First-principles data

When hexagonal B2 C6 Sr1 (P6/mmm) is calculated with DFT (LDA), the cell volume per atom is 12 Å3/atom. We ran DFT (r2SCAN) on Na6P4O10·4H2O (P-1) and found that its cell volume per atom is 11 Å3/atom. We ran r2SCAN+U on monoclinic Ca2 Co1 Mn1 O6 (P2₁/c) and found that its cell volume per atom is 10 Å3/atom. In experiments on CoTiO3 (R-3), the volume is 10.27 Å³/atom (diffraction). We ran r2SCAN+rVV10 on ilmenite CoTiO₃ and found that its cell volume per atom is 10 Å3/atom. In experiments on Hf3Nb2Ga3 (P63/mcm), the volume is 18.30 Å³/atom (diffraction). When Hf3Nb2Ga3 (P63/mcm) is calculated with DFT-PBE, the cell volume per atom is 19 Å3/atom. We ran DFT (r2SCAN) on rhombohedral Cs1 Lu1 S2 (R-3m) and found that its cell volume per atom is 28 Å3/atom. When rhombohedral Na2 Nb1 O6 Ta1 (R3) is calculated with DFT (r2SCAN), the cell volume per atom is 13 Å3/atom. We ran r2SCAN+D4 on Si2H6Te (Pnn2) and found that its cell volume per atom is 17 Å3/atom. We ran r2SCAN+U on monoclinic F7 Mn2 Mo1 (C2) and found that its cell volume per atom is 14 Å3/atom. We ran r2SCAN+U on orthorhombic Cr3 F12 Li3 Na1 (Pnnn) and found that its cell volume per atom is 11 Å3/atom. When tetragonal Ba1 Li2 Se2 (I4/mmm) is calculated with DFT (r2SCAN), the cell volume per atom is 23 Å3/atom. We ran r2SCAN+rVV10 on monoclinic I2 O3 (C2) and found that its cell volume per atom is 20 Å3/atom.